Computed values

- La2Br4ICl (Amm2), +2.4% shear deformation between [010] and [100]: r²SCAN (remark: without LO-TO splitting) highest-frequency Γ mode without LO–TO splitting 214 1/cm
- CaPdCuGa (R3m): PBEsol resistivity ρ at 300 K 12.6 uOhm cm
- Au3Sn2In (P-6m2): PET-OMat-S (machine-learned potential) average volume per atom 23.8 Å^3/atom
- CdCN2 (R-3m): HSE06 (remark: without LO-TO splitting) highest-frequency Γ mode without LO–TO splitting 2056 1/cm
- Mg2TeSe (P4/nmm), periodic 4/4 multilayer: MS-PBEl average volume per atom 23.9 Å^3/atom
- AgCNS (R3m): r²SCAN frequency of the lowest Γ-point optical mode (negative values denote imaginary frequencies) 51.35 1/cm, average high-frequency dielectric constant 3.359, polarization-averaged long-wavelength refractive index 1.833, ne − no 0.274
- Mg4CuGa (I422), (100) plane strained biaxially by -3%: HSE03 average volume per atom 19.1 Å^3/atom
- Hf3FeAl4 (P4/mmm): PET-OMat-S (machine-learned potential) ΔHf -0.35 eV/atom
- Rb3Cr3Se2S4 (P1): r²SCAN ΔHf -1.17 eV/atom
- Zn2BC2 (I4/mmm): PET-OMat-S (machine-learned potential) ΔHf 0.71 eV/atom
- Mn6N (P-31m): PBEsol N(E) within ~0.2 eV of EF 1.055 states/eV per atom
- cubic MnZrF6, biaxially strained by +1% in the (001) plane, cell otherwise fixed: r²SCAN (remark: without LO-TO splitting) highest-frequency Γ mode without LO–TO splitting 625 1/cm
- Li (Im-3m), +2.4% uniaxial strain along [001], other dimensions held: WC N(E) within ~0.2 eV of EF 0.487 states/eV per atom, average Fermi velocity 8.438 10⁵ m/s, Drude ħω_p (rms average over x, y and z) 6.598 eV, Drude ħω_p (ab-plane component) 6.603 eV, bare c-axis plasma frequency ωp,c 6.587 eV, orientation-averaged ρλ product 9.801 10⁻¹⁶ Ω m² [expt.: unstrained Li (Im-3m): plasma energy = 6.4 eV (by fitting optical data), plasma energy = 6.4 eV (Drude fit to optical data)]
- Ag3Au3Zn4 (C2/m): optB88-vdW N(E) within ~0.4 eV of EF 0.252 states/eV per atom
- Ge4PbC3 (P3m1): MACE-MPA-0 (machine-learned potential) Hill shear modulus 24.75 GPa, E_Hill 65.68 GPa, elastic stiffness c11 91.74 GPa, elastic stiffness c12 37.55 GPa, elastic stiffness c13 46.32 GPa, elastic stiffness c33 138.2 GPa
- BaPd2Pt2Ag (Imm2): SevenNet-0 (machine-learned potential) (remark: without LO-TO splitting) highest-frequency Γ mode without LO–TO splitting 202 1/cm